DFT (r2SCAN) run on Pd2In3 (P4/mbm), (100) surface, 10.9 Å film finished: mean nearest-neighbour distance = 2.704 angstrom, slab thickness between the outermost nuclei = 9.688 angstrom, shortest interatomic distance = 2.672 angstrom
r2SCAN+rVV10 run on BaCo2Ga5 (Immm), (100) surface, 4.0 Å film finished: E_surf = 1.23 J/m^2
hybrid DFT (HSE06) run on AgHgPS4 (Pc) finished: calculated largest eigenvalue gap in the neighborhood of the Fermi level = 2.588 eV, calculated occupied-unoccupied gap = 2.588 eV; vs measured: band gap 2.63 eV (optical band gap)
hybrid DFT (HSE06) run on MgFeRh4Al2 (P4/mmm), neutral Fe vacancy, supercell size: 32 atoms, reference: pure elements (remark: doubtful: it includes the strain energy of another functional's geometry) finished: E_form = 3.14 eV
PBEsol+DMFT run on Zr7TiCo2Ag6 (I4mm) finished: calculated VBM–CBM gap = 0.00 eV
DFT (r2SCAN) run on La3InO3 (C2/m), neutral O vacancy (site 2 of 3), calculated in a cell of 28 atoms (remark: doubtful) finished: DOS near EF (about ±0.4 eV) = 0.258 states/eV per atom
BEEF-vdW run on Ti4CuAl3 (P4/mmm), Ge substituting for Al (site 2 of 2), 1 in 12 finished: DOS near EF (about ±0.4 eV) = 0.903 states/eV per atom
hybrid DFT (HSE06) run on MgRhSb (F-43m) finished: calculated VBM–CBM gap = 0.00 eV
DFT-PBEsol run on Ir4Co5, (110) film, about 11 Å thick ({100} on the underlying cubic axes), with Ru for the outermost Co finished: WF = 5.41 eV
hybrid DFT (HSE06) run on In4GaP5 (I-4) finished: lattice parameter a = 9.185 angstrom, lattice constant c = 5.815 angstrom
PET-MAD-S 1.6 (machine-learned potential) run on GeSi7 (C2/m), neutral Si vacancy (site 4 of 7), 48-atom cell, Ge-rich finished: E_form = 3.89 eV
DFT (LDA) run on TiSnS3Se, neutral S vacancy (site 4 of 6) in a sheet, 36-atom cell (remark: doubtful) finished: valence band maximum below the vacuum level = 5.72 eV
SOGGA run on ScAu4Zn2Al (R-3m), neutral Au on the Sc site, calculated in a cell of 32 atoms finished: DOS near EF (about ±0.4 eV) = 0.348 states/eV per atom
DFT (r2SCAN) run on LuAlNb2O8 (P1), neutral Nb vacancy (5-fold site), calculated in a cell of 36 atoms finished: net spin magnetization integrated over the cell = 5 Bohr magnetons, highest spin magnetic moment among all atomic sites = 1.308 Bohr magnetons
DFT (r2SCAN) run on FeCo2Al8 (Immm), (0 0 1)-oriented surface, 10.6 Å slab (remark: not the ground state) finished: DOS near EF (about ±0.2 eV) = 0.310 states/eV per atom, spin polarization around the Fermi energy = 18.75 %, highest spin magnetic moment among all atomic sites = 1.497 Bohr magnetons
hybrid DFT (HSE06) run on ordered MgZr0.5Ti0.5O3 (P4mm), vanadium substitutional on Ti, 1 out of 4 finished: calculated occupied-unoccupied gap = 3.686 eV, net spin magnetization integrated over the cell = 1 Bohr magnetons, highest spin magnetic moment among all atomic sites = 0.779 Bohr magnetons
hybrid DFT (HSE06) run on SrIrIn2 (Cmcm), (0 0 1)-oriented surface, 4.0 Å slab (remark: doubtful: it includes the strain energy of another functional's geometry) finished: E_surf = 0.92 J/m^2
vdW-DF3-opt1 run on MgRh2Al (P4/mmm), (1 1 0)-oriented surface, 10.6 Å slab finished: DOS near EF (about ±0.2 eV) = 0.401 states/eV per atom
r2SCAN+rVV10 run on rhombohedral Sb2Te3 (R-3m), Si substitutional on Te (3-fold site), 8.33% Si substitution finished: lattice parameter a = 4.223 angstrom, lattice constant c = 30.48 angstrom, average distance from the impurity site to the 3 nearest atoms = 2.722 angstrom, relative change in mean atomic volume = -4.765 %
DFT-PBEsol run on Ga2I3 (P21/c), (1 0 0)-oriented surface, 12.8 Å slab finished: electron affinity χ = 3.54 eV
LDA+U run on CeCu2Si2, slab cut parallel to the (100) plane, t ≈ 8 Å, outermost Ce atoms replaced with La finished: DOS near EF (about ±0.2 eV) = 1.089 states/eV per atom
DFT-PBEsol run on Sr2RuGa3 (P63/mmc) (remark: without LO-TO splitting) finished: highest phonon wavenumber at q = 0 (without LO–TO splitting) = 212 cm-1
HSE06+D3(BJ) run on rhombohedral CrI3, 2D sheet, layer count 1 finished: valence band maximum below the vacuum level = 6.41 eV
DFT (LDA) run on At2Br (C2), 2D sheet, 4 ML finished: calculated min. direct gap = 0.734 eV